PET-MAD-S 1.6 (machine-learned potential) gives rock-salt ScN (+1.5% strain applied along the [111] axis) an atomic volume of 11 Å³ per atom. In the lab, unstrained ScN (Fm-3m) shows a volume of 11.46 Å³/atom (diffraction).
BLYP gives Mg2S3O (P21) an orientationally averaged effective hole mass (harmonic average) of 1.185 m_0 and an E_mix (ref. MgO2 and MgS2, both Pa-3) of 39.21 meV atom⁻¹.
r2SCAN gives Ti2GaGe3 (Amm2) (+1.6% biaxial strain in the (001) plane) a cell parameter a of 3.727 angstrom, a cell parameter along the b axis of 3.718 angstrom, a unit-cell edge length c of 14.05 angstrom, a volumetric mass density of 6.540 g/cm³, a mean nearest-neighbour distance of 2.638 angstrom and a shortest Ge–neighbor distance in the first coordination shell of 2.603 angstrom.
r2SCAN predicts that Ca2Au (Cmce) (uniaxial [100] strain of +1%, laterally clamped) has a calculated band gap of 0.0 eV.